Simulation summary

[r2SCAN, with independent particles] Mo2GeSi (space group P-6m2): film's extinction coefficient k at 193 nm = 2.51, film's refractive index n at 193 nm = 2.84, thickness for an optical density of 3 at 193 nm = 40 nm
[DFT (r2SCAN)] Li3PS4 (lithium tetrathiophosphate) (space group Pna2_1), (100) slab: surface energy = 0.27 J/m2
[DFT (r2SCAN)] Na3PO4 (space group Pmn21): density = 2.51 g/cm³, energy above competing phases = 13 meV/atom, cohesive energy = 4.60 eV/atom [experiment: Na3PO4 (P-421c): cohesive energy = 3550.7 kJ/mol (enthalpy of atomisation at 298 K)]
[DFT (r2SCAN)] PbCoPa (100) (space group F-43m), without spin polarization (remark: may be polar): surface energy = 1.28 J/m2
[r2SCAN+rVV10] In5AgTe8 (space group P-42m): lattice thermal conductivity along a at 300 K by the Boltzmann equation in r2SCAN = 2.19 W/(m K), lattice thermal conductivity along b at 300 K by the Boltzmann equation in r2SCAN = 2.19 W/(m K), lattice thermal conductivity along c at 300 K by the Boltzmann equation in r2SCAN = 1.06 W/(m K), free path beyond which half of the heat is carried at 300 K by the Boltzmann equation in r2SCAN = 32.4 nm, mean lattice thermal conductivity with one isotope of each element at 300 K by the Boltzmann equation in r2SCAN = 1.83 W/(m K), share of the heat-carrying phonons' scattering that is by four-phonon collisions at 300 K by the Boltzmann equation in r2SCAN = 17.2 % [experiment: thermal conductivity = 1.08 W/(m K) (polycrystal, 295 K, laser flash)]
[DFT-PBEsol] ReNbTa (105) (space group I4mm): surface energy = 3.27 J/m2
[DFT (r2SCAN)] La6AgIn3Te14 (space group P3), temperature: 300: lattice thermal conductivity along c at 300 K by the Boltzmann equation in r2SCAN = 0.45 W/(m K)
[G₀W₀@r2SCAN] SnSb4As3 (space group Pm): lifetime of electrons at 2 eV by G0W0 = 15.4 fs, inelastic mean free path of electrons at 2 eV by G0W0 = 10.6 nm, inelastic mean free path of electrons at 5 eV by G0W0 = 1.9 nm, lifetime of holes at 2 eV by G0W0 = 9.5 fs, inelastic mean free path of holes at 2 eV by G0W0 = 5.5 nm
[DFT (r2SCAN)] Zn5CuPd3 (001) (space group I4mm): surface energy = 1.12 J/m2
[DFT (r2SCAN)] ScAl20N19 (space group P3m1): bulk modulus = 189 GPa
[Meep, on r2SCAN] Al3Mo4Ge5 (space group P3_212): wire-grid extinction ratio at 365 nm = 54.1 dB
[r2SCAN+U+rVV10] CuLuO3 (space group Pnma): computed band gap = 1.18 eV